Computed values

hexagonal lanthanum oxysulfide (P-3m1), -3% uniaxial strain along [1-100]; DFT-LDA; energy relative to the unstrained structure 7.189 meV atom⁻¹; uniaxial stress (+ tensile, − compressive) -3.940 GPa
FeMn2Nb (P4/mmm), on the lattice of NbRu2Fe; r2SCAN meta-GGA; total magnetic moment per atom 1.9 μB per atom
Ir3Sn4 (C2/m), -2.4% uniaxial strain along [100]; PET-OMAD-S (machine-learned potential); V/N 20 Å³/atom
hexaindium heptasulfide (P2_1/m), -2.25% biaxial strain in the (010) plane; mTASK; calculated min. direct gap 0.687 eV [measured: unstrained In6S7 (P21/m): band gap 0.75 eV (intrinsic dark conductivity)]
argon (Fm-3m), at 4.5 GPa; optB86b-vdW; V/N 25 Å³/atom
Ruddlesden-Popper F7K3Zn2; PET-MAD-S 1.6 (machine-learned potential); V/N 14 Å³/atom [measured: volume 14.60 Å³/atom (diffraction)]
ordered ZnS0.75Te0.25 (Pm); DFT (PBEsol) (remark: without LO-TO splitting); ω_max(Γ) 323 cm^-1
As3Ga5In3N5 (Pmm2); r2SCAN meta-GGA; V/N 17 Å³/atom
AgK5O2Te (P4/mmm); PET-MAD-S 1.6 (machine-learned potential); V/N 30 Å³/atom
AlAu2InY (P4/nmm); DFT-LDA (remark: doubtful: it includes the strain energy of another functional's geometry); ΔE_f -0.6 eV atom⁻¹
Co2CuPt (P4mm); PET-OMat-S (machine-learned potential); ΔE_f 0.0 eV atom⁻¹
AgAlSe4Ti (I-4); CAM-B3LYP; threshold energy for strong absorption (10 per micrometer) 5.235 eV; R(589 nm) 15.00 %; refractive index at 589 nm 2.264; extinction coefficient κ (λ = 589 nm) 0.000; refractive index at 193 nm 2.639; extinction coefficient κ (λ = 193 nm) 1.516